Calculated properties

Compound & Symmetry & measured & Theory & Result \\
\hline
tetragonal Hg$_7$Cu$_{16}$RbGe$_7$PS$_{32}$ & P$\bar{4}$2m & - & r2SCANh & magnetic moment per atom 0.00 μB per atom \\
tetragonal V$_2$O$_5$ & P4$_2$/m & V2O5 (Pmmn): volume 12.80 Å³/atom (292 K, diffraction) & r2SCAN+D4 & volume per atom 11.8 Å^3/atom \\